Calculated properties

PBE run on NbSiC₂ (P3m1), biaxially strained by -0.8% in the (0001) plane finished: DOS near E_F (about ±0.4 eV) = 0.376 states/eV per atom, ΔE vs. the undeformed cell = 1.933 meV per atom, ⟨σ_∥⟩ (tension positive) = -3.026 GPa
PBE run on BiGaAl2Sb4 (P-4m2), on the lattice of InGaAl2Sb4 finished: mean nearest-neighbour distance = 2.696 angstrom, Bi-site bond length averaged over the 4 nearest neighbours = 3.005 angstrom
r2SCAN run on InGa₂AsSb₂ (I-4m2) (remark: doubtful: the gap is so narrow that the bands may be crossed or inverted) finished: theoretical E_g (direct) = 0.130 eV
WC run on CoPdNi₂ (I4/mmm) finished: DOS near E_F (about ±0.2 eV) = 1.333 states/eV per atom, Fermi-surface average of v_F = 2.534 10⁵ m/s, spin polarization ratio near the Fermi energy = -75.31 %, largest single-site spin moment (m_max) = 1.898 μB
PBEsol run on In3As2Sb (P3m1), -1.5% uniaxial strain along [11-20] finished: mean lateral strain ε_lat = 0.454 %
PBEsol run on ordered Ge₀.₅Si₀.₅O₂ (Fmmm) finished: mean atomic volume = 19.8 A^3/atom
r2SCAN run on TiNb₂N₃ (C2/m), ordered, space group C2/m finished: DOS near E_F (about ±0.4 eV) = 0.393 states/eV per atom
PBE run on rhombohedral lanthanum chromium oxide (remark: not the ground state) finished: density ρ = 6.620 g/cm³, mean nearest-neighbour distance = 2.077 angstrom, unit-cell parameter a = 5.585 angstrom, lattice parameter c = 13.31 angstrom, min. NN distance for Cr = 1.996 angstrom [experiment: a = 5.53, c = 13.354 Å (diffraction); LaCrO3 (Pnma): density = 6.65 g/cm³ (theoretical full density)]
SCAN run on cubic Rb3Bi (Fm-3m) finished: theoretical VBM–CBM gap = 0.44 eV
rev-vdW-DF2 run on BN (boron nitride) (P-6m2), biaxially strained by +1.5% in the (0001) plane (remark: doubtful) finished: orientationally averaged effective hole mass (harmonic average) = 0.953 m_0
PBE+D3(BJ) run on TaSe₂ (tantalum(IV) selenide) (R3m), lattice parameters set to TaS₂ values finished: resistivity–mean free path product in the basal plane = 10.98 10⁻¹⁶ Ω m², ρ × λ parallel to the c axis = 58.07 10⁻¹⁶ Ω m²
GW (G₀W₀@PBEsol) run on ordered Na₀.₅Li₀.₅NbO₃ (R3) finished: theoretical VBM–CBM gap = 4.83 eV
HSE06 run on AgGaSSe, freestanding sheet (remark: doubtful: this k-mesh is coarse for a metal) finished: workfunction = 5.70 eV
HSE06 run on beta-gallium monosulfide (P6₃/mmc) finished: theoretical VBM–CBM gap = 2.30 eV [experiment: band gap = 2.5 eV]
TPSS run on HfGeSi₄N₈ (R3m) finished: electron effective mass m* = 0.33 m_0
PBEsol run on SiGe (Cm), -1% biaxial strain in the (010) plane finished: theoretical VBM–CBM gap = 0.31 eV [experiment: Si0.5Ge0.5 (alloy, amorphous): optical gap = 1.45 eV (film, hydrogenated a-Si,Ge:H, about 50 at.% Ge, glow discharge, Tauc plot)]
PBEsol run on ordered Ta₀.₂₅Nb₀.₇₅P (C2) finished: min. Ta–1NN distance = 2.520 angstrom, d_max from Ta to its first coordination shell = 2.522 angstrom
HSEsol run on ordered Si₀.₁₂₅Ge₀.₈₇₅ (Pmm2) (remark: doubtful: the step to a band edge, which was taken from another method's bands, may not hold here) finished: theoretical E_g (direct) = 0.658 eV
GFN1-xTB (tight binding) run on α-trisilicon tetranitride, under +5.4% shear between [0001] and [1-100] finished: electron effective mass m* = 0.92 m_0 [experiment: Si3N4 (amorphous): electron mass = 0.5 m_e (film, approximate value)]
PBE+D3(BJ) run on PbO (lead monoxide) (Pmn2₁), lattice parameters set to SnO values finished: theoretical E_g (direct) = 1.610 eV [experiment: unstrained PbO (P4/nmm): smallest direct gap = 2.84 eV (300 K, optical absorption)]
PBEsol run on TlCl (Cmcm) finished: K_0 = 21 GPa [experiment: TlCl (Pm-3m): bulk modulus = 23.8 GPa]
MACE-MPA-0 (machine-learned potential) run on VWC₂ (Pmm2), biaxially strained by -1.5% in the (001) plane finished: ΔE vs. the undeformed cell = 10.69 meV per atom, ⟨σ_∥⟩ (tension positive) = -11.79 GPa
r2SCAN run on Li4V3Cr5O16 (Cm) finished: largest single-site spin moment (m_max) = 2.920 μB
mBJ run on MnO₂ (manganese(IV) oxide) (P4₂nm), +0.5% uniaxial deformation along [110] finished: largest single-site spin moment (m_max) = 2.519 μB [experiment: unstrained MnO2 (rutile, P42/mnm): ordered moment = 2.34 μB (for Mn, neutron scattering)]